When MnFeTi2O6 (space group R3) (at 4.5 GPa) is calculated with DFT-r2SCAN, the computed energy band gap is 0.27 eV.
In the lab, CdZnSe2 (alloy, F-43m) shows a band gap of 2.1 eV (experimental value quoted from Adachi's 2009 compilation). When CdZnSe2 (space group P3m1) is calculated with PW91, the computed energy band gap is 0.73 eV.
We ran PW91 on In2 N1 P1 (space group P3m1, #156) and found that its computed energy band gap is 0.00 eV.
In experiments on LiNbO3 (R3c), the band gap is 4.0 eV (approximate). We ran PBE0@PBE on paraelectric LiNbO3 (space group R-3c) and found that its computed energy band gap is 5.19 eV.
Measurements on Zn3P2 (P42/nmc) at ambient pressure find a band gap of 1.5 eV. When zinc phosphide (space group Ia-3, #206) (pressure: 20 GPa) is calculated with PBEsol+D3 (remark: doubtful: the gap is so narrow that the bands may be crossed or inverted), the computed energy band gap is 0.02 eV.
We ran PBE0@PBE on As1 F8 Ta1 (space group Cmmm, #65) and found that its computed energy band gap is 5.04 eV.
We ran HSE06@PBE on Pb4 S1 Se3 (space group Pm, #6) (pressure: 2 GPa) and found that its computed energy band gap is 1.10 eV.
Experimentally, unstrained BN (hexagonal, P63/mmc) has a band gap of 5.9 eV (direct). When hexagonal boron nitride (ε_biax = +1.5% in the (0001) plane, all other strains zero) is calculated with GFN1-xTB (tight binding), the computed energy band gap is 3.23 eV.